{"compound": "hexagonal ordered Si0.5Ge0.5", "space_group": "P63/mmc", "method": "GGA-PBEsol", "E_f [eV per atom]": 0.27}
{"compound": "HgZn3S2Se2", "space_group": "P3m1", "method": "GGA-PBEsol", "direction-averaged hole mass m_h (harmonic mean) [m0]": 0.241, "isotropic shear modulus μ (Hill approximation) [GPa]": 25.33, "E_Hill [GPa]": 67.39, "C11 [GPa]": 99.48, "C12 [GPa]": 50.97}
{"compound": "cubic ordered Mg0.75Cd0.25Te", "space_group": "P-43m", "method": "GLLB-SC", "calculated E_g^dir [eV]": 3.122, "experimental value": "Mg0.75Cd0.25Te (alloy, F-43m): band gap = 2.8 eV (film)"}
{"compound": "Re3B", "space_group": "Cmcm", "system": "at 4 GPa", "method": "PBE+rVV10L", "density of electronic states g(E) within roughly 0.2 eV on either side of the Fermi level [states/eV per atom]": 0.564}
{"compound": "NiAs-type CuSn", "space_group": "P63/mmc", "method": "PBE+SOC", "density of electronic states g(E) within roughly 0.2 eV on either side of the Fermi level [states/eV per atom]": 0.330, "average Fermi velocity [10⁵ m/s]": 10.82}
{"compound": "CuAuO4Br2", "system": "ultrathin sheet", "method": "r²SCAN", "ionization energy [eV]": 6.85}
{"compound": "tetragonal ordered Al0.5Ga0.5As", "space_group": "P4/mmm", "method": "SevenNet-l3i5 (machine-learned potential)", "bulk modulus B [GPa]": 80}
{"compound": "rhombohedral Bi2SnHg", "space_group": "R3m", "method": "r2SCAN+rVV10", "atomic volume [Å^3/atom]": 37.8}
{"compound": "tetragonal Al4NiPt2Co", "space_group": "I4mm", "system": "-2% biaxial strain in the (001) plane", "method": "GGA-PBEsol", "total magnetic moment per atom [μ_B/atom]": 0.00}
{"compound": "orthorhombic Ge5C3", "space_group": "Amm2", "method": "GGA-PBE", "atomic volume [Å^3/atom]": 15.3}
{"compound": "hexagonal TaB2", "method": "optB88-vdW", "product of resistivity and electron mean free path in the ab plane [10⁻¹⁶ Ω m²]": 5.870, "ρ × λ parallel to the c axis [10⁻¹⁶ Ω m²]": 5.651}
{"compound": "trigonal ordered GaTe0.25Se0.75", "space_group": "P3m1", "system": "+0.5% uniaxial strain along [0001]", "method": "SevenNet-0+D3(BJ) (machine-learned potential)", "atomic volume [Å^3/atom]": 26.0}
{"compound": "cubic GaLi3", "space_group": "Fm-3m", "method": "PW91", "calculated E_gap [eV]": 0.00}
{"compound": "tetragonal AgAl2Sr", "space_group": "P4/mmm", "method": "GGA-PBEsol", "atomic volume [Å^3/atom]": 21.3}
{"compound": "orthorhombic MoW2O9", "space_group": "Cmmm", "system": "-1% biaxial strain in the (010) plane", "method": "vdW-DF-cx", "atomic volume [Å^3/atom]": 14.9}
{"compound": "cubic ZrO2", "space_group": "Fm-3m", "system": "at 16 GPa", "method": "HSE", "calculated E_g^dir [eV]": 5.751, "experimental value": "ZrO2 (monoclinic, P21/c) at ambient pressure: smallest direct gap = 5.3 eV (electron energy loss spectroscopy)"}
{"compound": "rhombohedral ordered PbS0.5Se0.5", "space_group": "R-3m", "method": "WC", "E_f [eV per atom]": -0.62}
{"compound": "HfZrTiN3", "space_group": "Imm2", "method": "GGA-PBE", "density of electronic states g(E) within roughly 0.2 eV on either side of the Fermi level [states/eV per atom]": 0.381}
{"compound": "hexagonal Al3Co2Mn3", "space_group": "P-6m2", "method": "GGA-PBEsol", "remark": "doubtful: it includes the strain energy of another functional's geometry", "E_f [eV per atom]": -0.14}
{"compound": "cubic AlHf3C", "space_group": "Pm-3m", "method": "AM05+SOC", "remark": "doubtful: it includes the strain energy of another functional's geometry", "E_f [eV per atom]": -0.52}
{"compound": "rocksalt PbTe", "space_group": "Fm-3m", "method": "LAK", "atomic volume [Å^3/atom]": 37.5, "experimental value": "volume = 33.60 Å³/atom (diffraction)"}
{"compound": "Tl5Sb4Bi", "space_group": "I-4m2", "method": "HSE03", "calculated E_gap [eV]": 0.00}
{"compound": "orthorhombic ordered W0.5Mo0.5", "space_group": "Cmme", "system": "+1% biaxial strain in the (100) plane", "method": "EAM (force field)", "strain-induced change in total energy [meV atom⁻¹]": 5.207, "direction-averaged in-plane stress σ_ip (positive for tension) [GPa]": 5.242}
{"compound": "cubic LiCd2Ge", "space_group": "F-43m", "system": "at 1.5 GPa", "method": "r2SCAN+D3(BJ)", "calculated E_gap [eV]": 0.00}
{"compound": "BiInBr6", "system": "sheet, +1.2% biaxial strain in its plane", "method": "PET-MAD-S 1.6+D3(BJ) (machine-learned potential)", "remark": "without LO-TO splitting", "ω_max(Γ) [cm⁻¹]": 199}
{"compound": "monoclinic MgGeO3", "space_group": "C2/m", "system": "-2% biaxial strain in the (001) plane", "method": "GGA-PBEsol", "maximum first-shell Mg–neighbour separation r_max [angstrom]": 2.086, "lattice strain perpendicular to the (001) planes [%]": 0.918}
{"compound": "HfMoS2Te2", "space_group": "P3m1", "system": "+1.6% biaxial strain in the (0001) plane, other dimensions held", "method": "rev-vdW-DF2", "density of electronic states g(E) within roughly 0.2 eV on either side of the Fermi level [states/eV per atom]": 0.375, "strain-induced change in total energy [meV atom⁻¹]": 4.612, "direction-averaged in-plane stress σ_ip (positive for tension) [GPa]": 2.075}
{"compound": "monoclinic SnSi2O6", "space_group": "C2/c", "method": "r²SCAN", "atomic volume [Å^3/atom]": 12.2}
{"compound": "triclinic SbTiNbO6", "space_group": "P-1", "system": "-1% biaxial strain in the (001) plane", "method": "r²SCAN", "lattice constant a [angstrom]": 4.800, "lattice constant b [angstrom]": 5.456, "c-axis lattice parameter [angstrom]": 8.686, "volumetric mass density [g/cm^3]": 5.449, "mean nearest-neighbour distance [angstrom]": 1.903, "minimum first-shell distance around Ti [angstrom]": 1.797}
{"compound": "trigonal AlGaNAs", "space_group": "P3m1", "method": "GGA-PBEsol", "density of electronic states g(E) within roughly 0.2 eV on either side of the Fermi level [states/eV per atom]": 0.144, "average Fermi velocity [10⁵ m/s]": 4.382}
{"compound": "trigonal NiFeO2", "space_group": "P3m1", "method": "GGA-PBE", "remark": "doubtful", "density of electronic states g(E) within roughly 0.4 eV on either side of the Fermi level [states/eV per atom]": 0.960, "spin polarization near E_F [%]": -55.80}
{"compound": "cubic Ga2PdLi", "space_group": "Fm-3m", "method": "GGA-PBE", "atomic volume [Å^3/atom]": 14.8, "experimental value": "volume = 13.87 Å³/atom (diffraction)"}